Simulation summary

With optB88-vdW, we obtain for Y3FeSb (Pm-3m) an elastic Debye temperature θD of 246.1 K.

With HSE06 hybrid DFT, we obtain for AgZr2Al (P4/mmm) a density of states within about 0.2 eV of the Fermi energy of 0.593 states/eV per atom and a mean carrier speed at the Fermi energy of 4.642 10⁵ m/s.

Calculations on YNbSe4 (C2/c) (+2% biaxial strain in the (010) plane) with HSE06 hybrid DFT yield a V/N of 25 Å³/atom.

Calculations on HgN2 (C2/m) with HSE06 hybrid DFT yield a calculated minimum direct energy gap of 1.771 eV.

With DFT (PBEsol), we obtain for HHgOF (Pnma) (remark: without LO-TO splitting) an ω_max(Γ) of 3098 1/cm.

Calculations on BaOs2O6 (P-31m) with HSE06 hybrid DFT yield a lowest Γ-point phonon frequency excluding acoustic modes (imaginary reported as negative) of -137.5 1/cm.

With PET-OMat-S (machine-learned potential), we obtain for Mg2BeCdS4 (R3m) a bulk modulus K of 59 GPa.

With PET-OMAD-S (machine-learned potential), we obtain for Sc2O3 (R-3) a C44 of 62.32 GPa, a Poisson's ratio (Voigt–Reuss–Hill average) of 0.272, a speed of sound (longitudinal, polycrystalline) of 8.089 km s⁻¹, a transverse sound velocity vt of the polycrystalline aggregate of 4.525 km s⁻¹ and an elastic Debye temperature θD of 652.0 K. In the lab, Sc2O3 (Ia-3) shows a Poisson's ratio of 0.288 (polycrystal, 99.8% dense, ultrasonic pulse-echo), a longitudinal speed of sound of 8.8 km/s (at room temperature, by ultrasonic pulse-echo, on a polycrystal) and a transverse speed of sound of 4.801 km/s (polycrystal, 99.8% dense, ultrasonic pulse-echo).

Calculations on Pb2Sn2SeSTe2 (Pm) with HSE06 hybrid DFT yield a unit-cell parameter a of 7.598 Å, a b lattice parameter of 4.387 Å, a lattice parameter c of 7.727 Å, a density of 6.955 g/cm³, an average nearest-neighbor distance of 2.953 Å and a ∠(a, c) of the conventional cell of 109.3 degrees.

Calculations on K2CaIBr3 (Cm) (+3% uniaxial strain along [010], other dimensions held) with DD-RSH-CAM yield a calculated minimum direct energy gap of 6.245 eV.

Calculations on Pb2SnSSe2 (P-3m1) with PET-OMat-S (machine-learned potential) (remark: without LO-TO splitting) yield an ω_max(Γ) of 189 1/cm.

With HSE06 hybrid DFT, we obtain for RbCuSeTe2 (C2/c) a calculated band-gap energy of 0.0 eV.

Calculations on K2NbSbO6 (Fm-3m) with DFT-LDA yield a calculated minimum direct energy gap of 2.412 eV.

With MACE-MPA-0 (machine-learned potential), we obtain for CoPt5 (P4/mmm) a bulk modulus K of 256 GPa.

With r2SCAN+D3(BJ), we obtain for chalcopyrite silver thiogallate (remark: without LO-TO splitting) an ω_max(Γ) of 368 1/cm. In the lab, it shows a highest zone-centre phonon of 368 cm⁻¹ (a transverse E mode).

With HSE06 hybrid DFT, we obtain for B3As2Sb (P-4m2) a formation energy per atom of 0.1 eV atom⁻¹.

Calculations on Zr2Ge (I4/mcm) with r2SCAN+SOC yield a V/N of 20 Å³/atom.

Calculations on Sr2ZrMnO6 (Fm-3m) with HSE06 hybrid DFT (remark: not the ground state) yield a calculated band-gap energy of 3.4 eV.

Calculations on zinc-blende manganese(II) telluride with PET-OMat-S (machine-learned potential) yield a largest normal-mode wavenumber at the simulation cell's Brillouin-zone center of 187.8 1/cm.

With HSE06 hybrid DFT, we obtain for NaLaIn2Cl6 (R3) a bulk modulus K of 13 GPa.

With DFT (PBEsol), we obtain for RbLiSnCl6 (P312) (at 2 GPa) an ε(0) of 6.

With PBEsol+SOC, we obtain for FeNi3 (P4/mmm) (on the lattice of FePt3) a density of states within about 0.4 eV of the Fermi energy of 1.699 states/eV per atom, a maximum atom-resolved spin moment of 3.282 μ_B and a largest orbital moment magnitude on any atom of 0.087 μ_B. In experiments on unstrained FeNi3 (Cu3Au type (L1_2), Pm-3m), the ordered moment is 2.97 μB (for Fe, 298 K, neutron diffraction and magnetization).

With SG4, we obtain for KTe (Pbam) a V/N of 34 Å³/atom. Experimentally, KTe (P63/mmc) has a volume of 42.70 Å³/atom (diffraction).

With DFT-LDA, we obtain for HgPb3Se4 (P-43m) a formation energy per atom of -0.2 eV atom⁻¹.

With HSE06 hybrid DFT, we obtain for In2Al2PAs3 (P3m1) (+2.4% biaxial strain in the (10-10) plane, other dimensions held) an average nearest-neighbor distance of 2.509 Å, a minimum distance from Al to its nearest neighbors of 2.414 Å and a distance from Al to its farthest first-shell neighbor of 2.547 Å.

With HSE06 hybrid DFT, we obtain for Nb2PtAl3 (Cmmm) a lowest Γ-point phonon frequency excluding acoustic modes (imaginary reported as negative) of 65.13 1/cm.

With DFT (PBEsol), we obtain for K2Na2HgAs2 (R-3m) a C13 of 10.69 GPa, a C33 of 44.23 GPa, a C44 of 3.35 GPa and a speed of sound (longitudinal, polycrystalline) of 2.826 km s⁻¹.

With DFT (PBEsol), we obtain for Cu2Al3 (P-3m1) a C33 of 230.3 GPa, a C44 of 49.78 GPa, a Poisson's ratio (Voigt–Reuss–Hill average) of 0.306, a speed of sound (longitudinal, polycrystalline) of 6.121 km s⁻¹, a transverse sound velocity vt of the polycrystalline aggregate of 3.239 km s⁻¹ and an elastic Debye temperature θD of 441.8 K.

Calculations on ordered YTe0.5Se0.5 (P4mm) with HSE06 hybrid DFT yield a density of states within about 0.2 eV of the Fermi energy of 0.405 states/eV per atom and a mean carrier speed at the Fermi energy of 6.050 10⁵ m/s.

Calculations on VRhGe (F-43m) with HSE06 hybrid DFT yield a calculated minimum direct energy gap of 1.834 eV.

Calculations on NbTaV (Imma) (+1.5% shear strain between [100] and [001]) with DFT (PBEsol) (remark: without LO-TO splitting) yield an ω_max(Γ) of 342 1/cm.

Calculations on Ag4Al3 (Immm) (+1% biaxial strain in the (001) plane) with DFT-LDA yield a density of states within about 0.2 eV of the Fermi energy of 0.275 states/eV per atom.